With HSE, we obtain for Zn2Y2Cu2As3P (space group Cm, #8) a theoretical smallest direct gap of 0.535 eV.

With HSE, we obtain for titanium(IV) selenide (TiSe2) (space group Pnma, #62) (remark: doubtful: it relaxed to a cell whose proportions differ from the given one's by over 8%) a theoretical smallest direct gap of 0.423 eV. Measurements on TiSe2 (P-3c1) find a band gap of 0.15 eV (film, 1 layer, 10 K, ARPES).

Calculations on InGa4Al3Sb8 (space group R3m) with SCAN+rVV10 (remark: doubtful: the gap is so narrow that the bands may be crossed or inverted) yield a theoretical smallest direct gap of 0.045 eV.

With HSEsol, we obtain for Fr2AsOCl4F (space group I4mm, #107) a theoretical smallest direct gap of 3.448 eV.

With GGA-PBEsol, we obtain for Ba2SrPbSe4 (space group P2/m) a theoretical smallest direct gap of 2.200 eV.

With DFT-LDA, we obtain for AlBP2 (space group P-4m2, #115) a theoretical smallest direct gap of 0.669 eV.

Calculations on MgHg2ZnSe4 (space group R3m, #160) with HISS+SOC yield a theoretical smallest direct gap of 1.184 eV.

With DFT-LDA, we obtain for ScIn4N5 (space group I-4m2, #119) a theoretical smallest direct gap of 0.339 eV.

Calculations on CsYSnCl6 (space group P312) (-2.25% biaxial strain in the (0001) plane, other dimensions held) with DD-RSH-CAM yield a theoretical smallest direct gap of 6.527 eV.

With HSE, we obtain for In2PAs (space group P3m1, #156) (-1.2% biaxial strain parallel to (0001)) a theoretical smallest direct gap of 0.626 eV.

Calculations on Li2CdSiTe4 (space group I-42m, #121) with r²SCAN yield a theoretical smallest direct gap of 1.655 eV.

With HISS, we obtain for GaB2P3 (space group P3m1, #156) a theoretical smallest direct gap of 2.488 eV.

Calculations on SrGa4O7 (space group C2/c, #15) (-0.8% [001] uniaxial strain) with HSE yield a theoretical smallest direct gap of 4.319 eV, an energy relative to the unstrained cell of 0.420 meV/atom and a uniaxial stress, positive in tension of -1.193 GPa.

With HSE, we obtain for Mg2STe (space group I-42d, #122) a theoretical smallest direct gap of 3.352 eV.

Calculations on zircon-type ZrSiO4 with TPSSh yield a theoretical smallest direct gap of 6.090 eV.

Calculations on HgB2C8N8 (space group P-3m1, #164) (-1.5% biaxial strain parallel to (0001)) with HSE06+D3 yield a theoretical smallest direct gap of 6.436 eV, an energy relative to the unstrained cell of 1.137 meV/atom and a mean in-plane stress, positive in tension of -0.651 GPa.

Calculations on zinc orthogermanate (Zn2GeO4) (space group Cmmm, #65) (using the Zn2SnO4 cell parameters) with HSE yield a theoretical smallest direct gap of 2.299 eV. Measurements on unstrained Zn2GeO4 (R-3) find a band gap of 4.9 eV (300 K).

With HISS+SOC, we obtain for Ca4S3Se (space group Pm-3m, #221) a theoretical smallest direct gap of 3.693 eV.

With HSE, we obtain for SrLu2S2H4 (space group I4/mmm, #139) (-0.5% [100] uniaxial strain) a theoretical smallest direct gap of 2.769 eV, an energy relative to the unstrained cell of 0.166 meV/atom and a uniaxial stress, positive in tension of -0.732 GPa.

Calculations on Cs2TiF4Cl2 (space group C2/m, #12) with HISS yield a theoretical smallest direct gap of 5.827 eV.

With DFT-LDA, we obtain for NaLiSrBr4 (space group Cm, #8) (at 4 gigapascals) a theoretical smallest direct gap of 4.134 eV.

Calculations on Sr2Cu2CdO2Se2 (space group I4/mmm) (on the lattice of Sr2Cu2ZnO2Se2) with HSE (remark: doubtful) yield a theoretical smallest direct gap of 1.850 eV.

With SCAN0, we obtain for wurtzite-stannite Cu2CdSiSe4 a theoretical smallest direct gap of 2.449 eV.

Calculations on KCdSbBrCl5 (space group P1) with HISS yield a theoretical smallest direct gap of 4.559 eV.